DFT results

Experimentally, BaS2 (C2/c) has a band gap of 2.72 eV (nanostructure, diffuse reflectance). BaS2 (space group Cmmm) was studied in HSE06@PBE, where its computed band gap equals 2.18 eV.

Within r2SCAN, wolframite-type ScTaO4 is found to have a computed band gap of 4.62 eV.